DFT results

Calculations on zirconium tritelluride (ZrTe3) [Cmcm, No. 63] with vdW-DF3-opt2 yield a cell volume per atom of 28.1 Å^3/atom. When ZrTe3 (P21/m) is measured, the volume is 28.95 Å³/atom (293 K, diffraction). Calculations on Cs2 Li1 Nb1 O4 [Cmc21, No. 36] with r2SCAN, static, by perturbation theory yield a zero-frequency second-order non-linear optical coefficient d of the powder of 1.55 pm/V and a zero-frequency NLO coefficient d for co-polarized fields, maximized over direction of 2.44 pm/V. Calculations on Tl2ZnS4 [I-4] with r2SCAN+rVV10 yield an enthalpy of formation of -0.40 eV atom⁻¹. With Boltzmann equation in PET-MAD, on a structure that the potential relaxed and DFT didn't, we obtain for Ag1 In1 Se4 Sn1 [Imma, No. 74] (temperature: 300) a κC/(κP + κC) at 300 K (phonon BTE, ML potential) of 17 %, a relative contribution of four-phonon processes to the scattering of heat-carrying modes at 300 K, from the Boltzmann transport equation with a machine-learned potential of 13 % and a phonon mean free path at 50% cumulative lattice thermal conductivity at 300 K (BTE, machine-learning potential) of 31.9 nm. Calculations on N4 Sc3 Ta1 [Pm-3m, No. 221] with r²SCAN yield a theoretical density of 7.04 g/cm^3, an E_coh per atom of 6.87 eV atom⁻¹ and a density of states at the Fermi energy of 0.195 per eV per atom. With PBEsol, for the best-conducting or the mean polarisation, we obtain for Ca1 Hf2 N3 [P63/mmc, No. 194] (wavelength: 633, thickness: 10) a lowest plasmon energy (best-conducting or mean polarization) of 14.46 eV and a photon energy at which the interband ε2 reaches 1 for the best-conducting or the mean polarization of 0.77 eV. With r2SCAN+rVV10, we obtain for FLiBe (Li2BeF4) [R-3, No. 148] a theoretical density of 2.22 g/cm^3, an energy above the convex hull of competing phases of 9 meV/atom and an E_coh per atom of 4.87 eV atom⁻¹. With r²SCAN, we obtain for K4Au7Ge2 [R-3m] a Fermi velocity of 5.27 10⁵ m/s. With r²SCAN, we obtain for B1 F6 H1 Sr1 [P2, No. 3] a magnetization M of 0.00 μB/atom. Calculations on I6 Pb1 Th1 [R3, No. 146] with rev-vdW-DF2 yield a cell volume per atom of 45.2 Å^3/atom. With r²SCAN, we obtain for CuBO2 [I-42d] a theoretical density of 5.51 g/cm^3 and an E_coh per atom of 5.54 eV atom⁻¹. With GGA-PBEsol, we obtain for Nb1 O6 Rb2 V1 [C2/m, No. 12] a cell volume per atom of 17.0 Å^3/atom.